MgHg₄S₅ (I4̄m2, No. 119) was studied in mBJ, where its mean electron mass equals 0.17 m_e.
Within r2SCAN, an ultrathin sheet of InGaSe₂ (+1.5% biaxial strain in its plane) is found to have a mean electron mass of 0.17 m_e.
SrMn₂BiO₆ (I4mm, No. 107) (-2.4% uniaxial strain along [100]) was studied in MACE-MPA-0 (machine-learned potential), where its volume equals 12 Å³/atom.
Within EDIP (force field), 2H-silicon carbide (P6₃mc, No. 186) (+1.5% biaxial strain in the (0001) plane) (remark: without LO-TO splitting) is found to have a top optical phonon of 1090 cm-1. In experiments on unstrained SiC (3-layer polytype, F-43m), the highest zone-centre phonon is 795 cm⁻¹ (Raman).
montroydite (HgO) (Pnma) was studied in PBE (remark: doubtful), where its mean electron mass equals 1.30 m_e.
Na2Cd3Te4 (P-43m) was studied in AM05, where its energy of formation equals -0.5 eV/atom.
rhombohedral aluminum carbide (+2% uniaxial strain along [0001]) was studied in PBEsol, where its energy relative to the unstrained cell equals 4.886 meV/atom and its uniaxial stress, positive in tension equals 6.736 GPa.
Sn₂PbSiO₈ (P2, No. 3) was studied in HSE06@PBE, where its theoretical band gap equals 2.5 eV.
Ga₃P₂As (Imm2, No. 44) was studied in LDA (remark: doubtful: it includes the strain energy of another functional's geometry), where its energy of formation equals -0.4 eV/atom.
LaMnSi (P4/nmm, No. 129) was studied in PBEsol, where its density equals 6.223 g/cm³, its mean distance to the nearest neighbour equals 2.599 Å, its lattice constant a equals 3.987 Å, its lattice constant c equals 7.450 Å and its mean distance from the La site to its 8 nearest neighbours equals 3.078 Å. When LaMnSi (P4/nmm) is measured, a = 4.181 Å.
Within PBEsol, HfMn₃Fe₃SiGe₅ (P2, No. 3) (-1.6% biaxial strain in the (100) plane) is found to have a lattice constant a of 4.961 Å, a lattice constant b of 7.832 Å, a lattice constant c of 4.881 Å, a density of 9.024 g/cm³, a mean distance to the nearest neighbour of 2.442 Å and a shortest distance from Ge to its first shell of neighbours of 2.407 Å.
Within PBEsol, a sheet of C (-1.2% biaxial strain in its plane) is found to have a lowest optical phonon at the zone centre (negative if imaginary) of 871.4 cm⁻¹.
Within PBE+U, AgFePO4 (P21/c) is found to have a volume of 15 Å³/atom.
Within rev-vdW-DF2, 2H-molybdenum ditelluride (P6₃/mmc, No. 194) (+1.5% biaxial strain in the (0001) plane) is found to have a strain normal to the (0001) plane of -0.781 %.
Within EAM (force field), Co2PtAl (Pmmm) (+1.6% biaxial strain in the (100) plane) is found to have a volume of 13 Å³/atom.
Al₂PBi (R3̄m, No. 166) (+2.4% biaxial strain in the (0001) plane) was studied in PBE (remark: doubtful: it includes the strain energy of another functional's geometry), where its energy relative to the unstrained cell equals 2.194 meV/atom.
TaMo₃S₅Se₃ (Pm, No. 6) was studied in optB88-vdW, where its density of states within about 0.4 eV of the Fermi level equals 0.227 states/eV per atom.
Within PBE, Y₁₂Co₅Bi (Immm, No. 71) is found to have a volume of 25 Å³/atom.
CuAlHfTiO₆ (R3, No. 146) was studied in RPBE (remark: doubtful: it includes the strain energy of another functional's geometry), where its energy of formation equals -2.4 eV/atom.
Within revPBE, In2O3 (Pnma) is found to have an energy relative to the Ia-3 structure of 226.1 meV/atom.
Fe₂GaN (P2₁, No. 4) was studied in PBEsol, where its net moment equals 0.5 μB/atom.
CsAlSiO₄ (P6₃, No. 173) was studied in HSE06@PBE, where its theoretical band gap equals 6.4 eV.
PbSi5 (P3m1) was studied in MACE-MPA-0 (machine-learned potential), where its shear modulus (Hill average) equals 29.41 GPa, its Young's modulus (Hill average) equals 77.32 GPa, its elastic constant C11 equals 109.5 GPa, its elastic constant C12 equals 44.24 GPa, its elastic constant C13 equals 48.19 GPa and its elastic constant C33 equals 127.9 GPa.
PbBi₂Te₄ (I4̄m2, No. 119) was studied in PET-OMAD-S (machine-learned potential), where its volume equals 35 Å³/atom.